DFT results

With DFT (r2SCAN), we obtain for Sr<sub>2</sub>Pd<sub>2</sub>Al [Fdd2] (+2% (001) biaxial strain) a unit-cell parameter a of 10.62 Å, a unit-cell edge length b of 16.01 Å, a cell parameter along the c axis of 5.942 Å, a calculated density of 5.455 g/cc, a mean nearest-neighbor separation of 2.805 Å and a shortest Pd–neighbor distance in the first coordination shell of 2.581 Å. In experiments on Sr2Pd2Al (Fdd2), a = 10.415, b = 15.582, c = 6.044 Å (293 K, diffraction, on the paper's own axes).
With r2SCAN+rVV10, we obtain for C8H9NO [P-1] (remark: doubtful: it includes the strain energy of another functional's geometry) an E<sub>form</sub> of -0.2 eV atom⁻¹.
With PBEsol+SOC, we obtain for PuRu [Pm-3m] (uniaxial strain ∥ [110]: +0.8%) (remark: doubtful) an electronic DOS in a window of about ±0.2 eV centered on the Fermi energy of 2.428 states/eV per atom, a maximum spin magnetic moment on a single atom of 4.218 μ_B and a largest absolute orbital contribution to an atom's magnetic moment of 1.861 μ_B.
With AK13, we obtain for Sb4Ta2O11 [P-1] (-1.5% biaxial strain in the (001) plane) (remark: doubtful) a m<sub>e</sub>* of 1.43 m_e.
Calculations on TaSe2 [R-3m] with r2SCAN+D3(BJ) yield a volume of 22 Å3/atom. In the lab, TaSe2 (P63/mmc) shows a volume of 21.58 Å³/atom (diffraction).
Calculations on Zr<sub>3</sub>Pt<sub>2</sub>Si<sub>4</sub> [C2/m] (+1.5% (010) biaxial strain) with DFT (LDA) yield a volume of 16 Å3/atom.
With AM05, we obtain for La2Y3LuO9 [P3m1] (-3.6% uniaxial strain along [0001]) a calculated minimum direct band gap of 3.956 eV.
Calculations on cubic barium nickelate (constrained to the SrNiO<sub>3</sub> lattice) with r2SCAN+rVV10 (remark: doubtful) yield a net spin moment of 0.3 μ_B/atom.
With TASK, we obtain for SnGe4Si7 [P3m1] (remark: doubtful: the gap is so narrow that the bands may be inverted) a hole conductivity effective mass (directional harmonic mean) of 0.204 m_e.
With DFT (PBEsol), we obtain for Sr<sub>2</sub>V<sub>2</sub>O<sub>5</sub> [Pmmm] a calculated density of 5.357 g/cc, a mean nearest-neighbor separation of 2.048 Å, a unit-cell parameter a of 3.767 Å, a unit-cell edge length b of 3.830 Å, a cell parameter along the c axis of 7.672 Å and an average first-shell bond length around the V site of 1.910 Å.
Calculations on Ti<sub>3</sub>Ru<sub>4</sub>Ni<sub>2</sub>Al<sub>3</sub> [P3m1] with PET-OMat-S (machine-learned potential) yield a volume of 14 Å3/atom.
Calculations on RuCu<sub>3</sub>Co<sub>5</sub> [I-4m2] with DFT (PBEsol) yield an E<sub>form</sub> of 0.8 eV atom⁻¹.
With DFT (LDA), we obtain for AlInN<sub>2</sub> [P3m1] a transverse elastic wave velocity in the polycrystal of 3.778 km s⁻¹ and a Θ<sub>D</sub> (elastic) of 538.7 K.
Calculations on Ag<sub>3</sub>PSe<sub>4</sub> [P-43m] (constrained to the Ag<sub>3</sub>PS<sub>4</sub> lattice) with DFT (r2SCAN) yield an electronic DOS in a window of about ±0.2 eV centered on the Fermi energy of 0.106 states/eV per atom.
With PBEsol+SOC, we obtain for hexagonal Mn<sub>3</sub>Sn a net spin moment of 2.4 μ_B/atom.
Calculations on Sr<sub>8</sub>SnPbO<sub>12</sub> [R-3] (uniaxial strain ∥ [11-20]: +2%) with DD-r2SCANH yield a calculated band gap of 4.6 eV.